Formula; Symmetry; Case; Functional; Remark; Result; measured
rhombohedral MoHfLi2O6; #146; -; PET-OMAD-S (machine-learned potential); -; min. optical phonon freq. at Γ (imag. as negative) 142.6 cm^-1; -
tetragonal NbZrPb2O6; #123; at 10 gigapascals; PBEsol; -; density of states within about 0.2 eV of the Fermi energy 0.336 states/eV per atom; -
AlB2-type MgB2; #191; -; rev-vdW-DF2; -; formation enthalpy -0.1 eV atom⁻¹; formation enthalpy -51.5 kJ/mol (calorimetry)
trigonal GaGe2SbTe5; #156; -; PBEsol; -; density of states within about 0.2 eV of the Fermi energy 0.301 states/eV per atom; -
monoclinic ordered PtPdGe0.5Si1.5; #6; (001) in-plane biaxial strain of -1.5%; LDA; -; "a 5.482 Å; lattice parameter b 3.506 Å; cell length c 6.069 Å; density 10.82 g/cm³; mean NN distance 2.409 Å; shortest Ge nearest-neighbour distance 2.482 Å"; -
monoclinic VTaTiSi6; #3; (001) in-plane biaxial strain of -3%; PBE; -; volume per atom 13 Å^3/atom; -
trigonal Ta2Hf3S6Se4; #156; (0001) in-plane biaxial strain of -1.2%; LDA; -; density of states within about 0.4 eV of the Fermi energy 0.277 states/eV per atom; -
monoclinic GeSi13; #8; (001) in-plane biaxial strain of -4.5%; Tersoff (force field); -; volume per atom 19 Å^3/atom; -
cubic ordered Cd0.5Zn0.5In2O4; #216; -; MACE-MPA-0 (machine-learned potential); -; "shear modulus (VRH average) 49.41 GPa; Young's modulus (Voigt–Reuss–Hill average) 131.6 GPa; single-crystal elastic constant C11 178.0 GPa; single-crystal elastic constant C12 106.7 GPa; single-crystal elastic constant C44 61.45 GPa; Poisson's ratio (Voigt–Reuss–Hill average) 0.332"; -
Ga2SbBr; Cm; -; PBE+D3(BJ); -; "shear modulus (VRH average) 10.72 GPa; Young's modulus (Voigt–Reuss–Hill average) 26.32 GPa; Poisson's ratio (Voigt–Reuss–Hill average) 0.228"; -
CoPtGeSi; Pmm2; -; MS2; doubtful: it includes the strain energy of another functional's geometry; formation enthalpy -0.3 eV atom⁻¹; -
ZrNCl; -; ultrathin sheet, uniaxial strain of +1.5% in the sheet plane, transverse to the shortest primitive vector, no Poisson relaxation; PBEsol; -; min. optical phonon freq. at Γ (imag. as negative) 121.8 cm^-1; -
FeMnP2Se6; -; ultrathin sheet; LDA; -; maximum local spin moment 4.464 Bohr magnetons; -
cubic perovskite SnCaO3; -; -; PBE; -; "Poisson's ratio (Voigt–Reuss–Hill average) 0.265; polycrystalline longitudinal elastic wave velocity v_l 7.119 km/s; polycrystalline shear wave velocity 4.028 km/s; Debye characteristic temperature from elastic data 560.8 K"; "SnCaO3 (orthorhombic, Pnma): longitudinal speed of sound 6.97 km/s (polycrystal); SnCaO3 (perovskite structure, Pnma): transverse speed of sound 3.87 km/s (polycrystal)"
tetragonal HfWCN; #123; -; PBEsol; -; calculated VBM–CBM gap 0.0 eV; -
trigonal HfSi2Ge3; #156; -; PBEsol; -; calculated lowest direct bandgap 0.326 eV; -